First-principles data

Cu (copper) [Fm-3m, no. 225] by GFN1-xTB (tight binding) -> polycrystalline shear modulus in the Voigt-Reuss-Hill approximation 16.70 GPa, VRH Young's modulus 46.51 GPa, elastic stiffness constant C<sub>11</sub> 85.61 GPa, elastic stiffness constant C<sub>12</sub> 65.52 GPa, elastic stiffness constant C<sub>44</sub> 23.47 GPa, Hill-averaged Poisson ratio 0.393 [measured: shear modulus = 45.5 GPa (polycrystal, 293 K), Young's modulus = 124 GPa (wire), C11 = 170 GPa (fcc, single crystal, listed beside 0 K calculations), C12 = 121.4 GPa (cubic, single crystal, 298 K), C44 = 75.4 GPa (at room temperature, by averaging published measurements, on single crystals), Poisson's ratio = 0.343 (rolled)]